crystal; space group; case; functional; atomic volume [Å³/atom]; experiment
ordered Ca0.5Sr0.5RuO3; Imm2; -; revPBE; 12.4; -
ordered ZnSe0.5Te0.5; P1; -; PBEsol; 25.1; -
Zr2N2S; P-3m1; +1.2% biaxial strain in the (11-20) plane; PBEsol; 14.5; unstrained Zr2N2S (P-3m1): volume 14.43 Å³/atom (diffraction)
Ca2Sr2Sb2O; Imm2; -; SevenNet-0 (machine-learned potential); 28.6; -
Al2WB2; Imm2; -; MACE-MPA-0 (machine-learned potential); 12.4; -
NiAs-type MnSe; P63/mmc; -1% uniaxial strain along [1-100]; PBE; 19.1; unstrained MnSe (P63mc): volume 24.70 Å³/atom (diffraction)
1T-tin(IV) selenide; P-3m1; -; LDA; 24.7; volume 25.64 Å³/atom (diffraction)
ordered Hf0.75Zr0.25O2; Amm2; -0.8% uniaxial strain along [100]; PBEsol; 10.9; -